{"formula": "GaGe", "sg": "F-43m", "xc": "DFT (PBEsol)", "crystallographic density Dx [g/cm^3]": 5.115, "mean distance to the closest neighbouring atom [Å]": 2.467, "lattice parameter a [Å]": 5.696, "⟨dNN⟩ (Ga site, 4-fold coordination) [Å]": 2.467}
{"formula": "α-GeSe", "sg": "Pnma", "xc": "HSE06@PBE", "calculated direct band gap [eV]": 1.418, "experiment": "smallest direct gap = 1.15 eV (single crystal, room-temperature absorption)"}
{"formula": "PtSn3S8", "sg": "R-3m", "xc": "DFT (PBE)", "remark": "doubtful", "one-third of the trace of the high-frequency dielectric tensor": 7.514, "orientationally averaged refractive index in the long-wavelength limit": 2.741}
{"formula": "CuLi2P", "sg": "Cmcm", "xc": "PET-OMat-S (machine-learned potential)", "compression modulus [GPa]": 43}
{"formula": "Ni2GeSi", "sg": "Pmn2_1", "case": "+3% (001) biaxial strain, out-of-plane dimension fixed", "xc": "DFT (PBE)", "remark": "doubtful", "density of states N(E) averaged over approximately EF ± 0.2 eV [states/eV per atom]": 0.317, "strain-induced change in total energy [meV/atom]": 22.86}
{"formula": "ZnPbSe2", "sg": "R-3m", "case": "at the lattice parameters of PbZnS2", "xc": "PBE+SOC", "density of states N(E) averaged over approximately EF ± 0.2 eV [states/eV per atom]": 0.052}
{"formula": "GaCe2Sb4As", "sg": "I4mm", "case": "(001) biaxial strain, ε = -3.6%", "xc": "PET-OMat-S (machine-learned potential)", "cell volume per atom [Å3/atom]": 24.3}
{"formula": "trigonal ZrLi2F6", "case": "(0001) biaxial strain, ε = +1%", "xc": "DFT-LDA", "remark": "doubtful", "hole effective mass mh* harmonically averaged over directions [m₀]": 2.101}
{"formula": "24R-SiC", "case": "(0001) biaxial strain, ε = +3%", "xc": "DFT (PBEsol)", "cell volume per atom [Å3/atom]": 10.9, "experiment": "unstrained SiC (24-layer polytype, R3m): volume = 10.37 Å³/atom (diffraction)"}
{"formula": "cubic perovskite MgCsF3", "case": "under uniaxial strain of +3% in the [111] direction, other dimensions fixed", "xc": "r2SCAN meta-GGA", "hole effective mass mh* harmonically averaged over directions [m₀]": 1.347}
{"formula": "Ti3LiS6", "sg": "P-3m1", "xc": "GFN1-xTB (tight binding)", "remark": "doubtful: it relaxed to a cell whose proportions differ from the given one's by over 8%", "compression modulus [GPa]": 48}
{"formula": "GaAgLa2Sb4", "sg": "P-4m2", "xc": "DFT (PBE)", "cell volume per atom [Å3/atom]": 27.4}